DFT results

[r2SCAN+U+rVV10] Mn2CrBrCl5 (Cm): formation energy = -1.46 eV/atom
[r2SCAN] Tl7V2O10 (P3): density = 6.61 g/cm³, energy above competing phases = 140 meV/atom, cohesive energy = 4.15 eV/atom, states at Fermi level = 0.34 per eV per atom
[r2SCAN+U] SrSmFeO4 (Aem2) (remark: 4f moments left out): magnetic moment = 0.00 μB/atom
[r2SCAN+rVV10] Na3Mn3BiP2 (C2/m, no. 12): density = 4.46 g/cm³, cohesive energy = 3.15 eV/atom
[r2SCAN+U] NiRhF7 (C2/m, no. 12): magnetic moment = 0.00 μB/atom
[r2SCAN] TlLu3Sc4O12 (Pm): volume = 12.0 Å³/atom
[r2SCAN] MnFeIr2 (P4/mmm): density = 15.11 g/cm³, energy above competing phases = 58 meV/atom, cohesive energy = 5.81 eV/atom, states at Fermi level = 0.71 per eV per atom
[HSE06] CsPbAs (C2/m, no. 12): theoretical band gap = 0.30 eV
[PBE] Rb2CrF6 (P-3m1): magnetic moment = 0.22 μB/atom
[r2SCAN+U] RbFeF3 (C2/c): theoretical band gap = 2.77 eV
[r2SCAN] Li2Cu5S5 (P3m1, no. 156): density = 4.34 g/cm³, energy above competing phases = 33 meV/atom, cohesive energy = 3.67 eV/atom, states at Fermi level = 0.51 per eV per atom
[r2SCAN+rVV10] NaCrS2 (Fd-3m): formation energy = -1.25 eV/atom
[r2SCAN+rVV10] RbAl(OH)4 (I-4): magnetic moment = 0.00 μB/atom
[r2SCAN] GdPtGe (P-6m2, no. 187): formation energy = -1.14 eV/atom
[r2SCAN, on the structure from LAK, of the electrons alone, at long wavelengths] NaBeP (Pnma, no. 62): refractive index in r2SCAN = 2.740, birefringence in r2SCAN = 0.107
[r2SCAN] KBO2 (Cmc21): formation energy = -2.42 eV/atom [experimental value: KBO2 (R-3c): formation enthalpy -981.6 kJ/mol, or -2.543 eV/atom (298.15 K)]
[HSE06] 4H-lead(II) iodide: theoretical band gap = 2.92 eV [experimental value: PbI2 (P63mc): band gap 2.54 eV (nanostructure, 6 nm, 4 K, band-edge exciton photoluminescence peak wavelength)]
[PBEsol+DMFT at 600 K with a fixed double counting] skutterudite CaFe4P12, double counting: fixed, kelvin: 600: magnetic ions' share of the states at the poorer edge of the gap by DMFT, taken as 0 if there is no gap or a wide band sets it = 0.0 %
[r2SCAN+rVV10] Rb2GeTe5 (I4/mcm, no. 140): formation energy = -0.59 eV/atom
[PBE] sodium perrhenate (NaReO4) (F-43m, no. 216): volume = 33.7 Å³/atom
[r2SCAN+U] Rb3NiO2(O2)2 (P-1, no. 2): density = 3.45 g/cm³, energy above competing phases = 25 meV/atom
[r2SCAN] double perovskite Sr2CrMoO6 (Fm-3m, no. 225): largest atomic moment = 2.19 μB, magnetisation = 0.20 T, size of the spin polarisation at Fermi level = 100 %, lead of parallel spins over the best other order = 144 meV per magnetic atom
[PBE] Eu2MgWO6 (P21/c, no. 14): formation energy = -2.75 eV/atom
[r2SCAN] AlSbSiO6 (P312, no. 149): formation energy = -2.46 eV/atom